Q: What does r²SCAN+D3(BJ) give for ordered Mo0.75W0.25S2 (space group Imm2, No. 44) (-1% biaxial strain in the (010) plane)?
A: The energy relative to the unstrained cell is 3.567 meV/atom and the mean in-plane stress, positive in tension is -3.074 GPa.

Q: What does rev-vdW-DF2 give for AlB5N6 (space group Amm2, No. 38) (at 4.5 GPa)?
A: The longest distance from N to its first shell of neighbours is 1.536 Å and the change in volume is -8.966 %.

Task: estimate the optB88-vdW result for titanium (space group Im-3m, No. 229).
Answer: density of states within about 0.2 eV of the Fermi level 2.240 states/eV per atom, mean Fermi velocity 3.043 10⁵ m/s and largest spin moment on one atom 0.000 μB

Measurements on PtSi (Pnma) find a formation enthalpy of -120 kJ/mol (298.15 K).
Task: estimate the PBEsol result for platinum silicide (space group Fm-3m, No. 225).
Answer: energy of formation -0.36 eV/atom

Q: What does PET-OMAD-S (machine-learned potential) give for PtZnAl4 (space group I422, No. 97) (+1.6% uniaxial strain along [001], other dimensions held)?
A: The energy relative to the unstrained cell is 2.253 meV/atom and the uniaxial stress, positive in tension is 2.712 GPa.

In experiments on Sn (I41/amd) at ambient pressure, the volume is 27.05 Å³/atom (diffraction).
Q: What does SCAN give for tin (space group Pm-3m, No. 221) (at 8 GPa)?
A: The volume is 25.4 Å³/atom.

Task: estimate the HSEsol result for ZnSn3O4 (space group I4mm, No. 107) (-2% uniaxial strain along [001]).
Answer: computed smallest direct gap 2.412 eV

Q: What does WC give for TiNb (space group Pm-3m, No. 221) (remark: doubtful)?
A: The mean Fermi velocity is 3.920 10⁵ m/s.